## Fe₂Co₅, (100)-oriented film, about 8 Å thick ({310} on the underlying cubic axes), with Mn for the outermost Fe
r²SCAN results
calculated electronic band gap: 0.00 eV

## MgAl₃B₈ (space group #191)
SCAN results
remark: doubtful
density of states within about 0.4 eV of the Fermi energy: 0.111 states/eV per atom

## sulvanite-type Cu3TaS4 (space group P-43m), neutral Ta vacancy, 32-atom cell
r²SCAN results
calculated largest eigenvalue gap in the neighborhood of the Fermi level: 1.520 eV
calculated ε(lowest unoccupied) − ε(highest occupied): 0.000 eV
observed: undoped Cu3TaS4 (P-43m): optical gap 2.7 eV (at an unstated temperature, by optical absorption)

## Zr₂InC MAX phase, B(C), 1 in 8
PBEsol results
a-axis length: 3.341 Å
unit cell dimension c: 14.98 Å
average distance from the dopant site to its 6 nearest neighbors: 2.329 Å
atomic volume change ΔΩ/Ω0: 0.901 %